Crystal & Symmetry & System & Functional & Remark & Volume [A^3/atom] & measured \\
\hline
Sr4SeTe3 & Cmmm & +1.2% uniaxial strain along [100] & PET-MAD-S 1.6 (machine-learned potential) & - & 35.9 & - \\
NiPd2Sn4 & Cm & -4.5% biaxial strain in the (010) plane & DFT (PBEsol) & - & 18.6 & - \\
Zr2CrMnCo2 & Cmcm & -1.5% equibiaxial strain in (100) & r2SCAN meta-GGA & doubtful: it relaxed to a cell whose proportions differ from the given one's by over 8% & 14.8 & - \\
CaBiSbB2O7 & R3 & - & r2SCAN meta-GGA & - & 12.6 & - \\
Ge3Sn2SeTe4 & Imm2 & - & DFT-LDA & - & 26.9 & - \\
ilmenite-type manganese metagermanate & R-3 & - & DFT (PBEsol) & - & 10.5 & MnGeO3 (Pbca): volume = 12.20 Å³/atom (diffraction) \\
LaAg2SbO2Se2 & P4mm & - & LAK & - & 20.4 & - \\
B6AlSb6As & R3m & external pressure of 2 GPa & MACE-MPA-0 (machine-learned potential) & - & 18.8 & - \\
carbon dioxide-V & - & - & Hartree-Fock & - & 7.4 & CO2 (Pa-3): volume = 14.82 Å³/atom (150 K, diffraction) \\
Cu2SiS4 & I-42m & - & DFT (PBEsol) & - & 18.3 & - \\
tantalum(III) nitride & P63mc & - & r2SCAN meta-GGA & - & 13.0 & TaN (P6/mmm): volume = 11.31 Å³/atom (diffraction) \\
FeB-type hafnium monosilicide & - & - & HSE06 hybrid DFT & - & 17.0 & volume = 16.97 Å³/atom (diffraction) \\